Computed values

[DD-RSH-CAM] calcium fluoride (CaF2) in P6_3/mmc, pressurized to 8 GPa: calculated smallest direct gap = 12.13 eV; vs measured: CaF2 (Fm-3m) at ambient pressure: smallest direct gap 12.1 eV (far-UV reflectance)